Computed values

## Al5P2Sb3 (I-4m2)
HSE06 results
computed band gap: 1.35 eV

## TaAs (P-62m)
PET-OMat-S (machine-learned potential) results
remark: without LO-TO splitting
highest Γ-point phonon frequency: 269 cm⁻¹
observed: TaAs (I41md): highest zone-centre phonon = 261 cm⁻¹ (at room temperature, by polarised Raman scattering, on a single crystal)

## ClSSrTl (R3m)
HSE06 results
computed band gap: 3.55 eV

## CsCl-type AlIr, -0.75% uniaxial strain along [001]
PBEsol results
remark: without LO-TO splitting
highest Γ-point phonon frequency: 296 cm⁻¹

## AuIn3P2Te2 (P-4m2)
HISS+SOC results
average volume per atom: 28.6 A^3/atom

## GaAl3Sb3As (R3m)
PBEsol results
Hill-averaged shear modulus GH: 31.24 GPa
Young's modulus E in the Hill approximation: 79.12 GPa
single-crystal elastic constant C11: 102.8 GPa
single-crystal elastic constant C12: 35.65 GPa
single-crystal elastic constant C13: 29.98 GPa

## CdHgSe2 (Cm), +0.75% biaxial strain in the (001) plane
HSE06 results
computed Eg (direct): 0.636 eV

## Rh3Ru5 (Amm2)
LDA results
remark: doubtful: it includes the strain energy of another functional's geometry
E_f: 0.02 eV per atom

## MgHgZn2Te4 (P3m1), -3% biaxial strain in the (0001) plane
r²SCAN results
E(ε) − E(0): 15.41 meV per atom
average in-plane stress (σxx + σyy)/2 (tensile > 0): -2.704 GPa

## SSe4Sr6Te (C2/m)
PBEsol results
frequency of the lowest Γ-point optical mode (negative values denote imaginary frequencies): 78.44 cm⁻¹
mean electronic dielectric constant ε∞: 5.478
directionally averaged long-wavelength refractive index: 2.341

## O6Sr2TiZr (C2/m)
HISS results
computed band gap: 5.00 eV

## Bi2O6W (Aea2), at 4 GPa
PBEsol results
average volume per atom: 13.1 A^3/atom
observed: Bi2O6W (Pca21) at ambient pressure: volume = 13.53 Å³/atom (296 K, diffraction)

## MgO2 (Pa-3)
r²SCAN results
E_f: -1.94 eV per atom
observed: formation enthalpy = -148.9 kcal/mol, or -2.152 eV/atom (298 K)

## BaCuGa3 (I4mm)
PBEsol results
intrinsic resistivity at 300 K: 21.8 uOhm cm

## Rh3P2 (P-4m2)
PBEsol results
DOS within ~0.4 eV of EF: 0.554 states/eV per atom

## CaF2 (Fm-3m)
HSE06 results
computed band gap: 9.40 eV
observed: band gap = 11.8 eV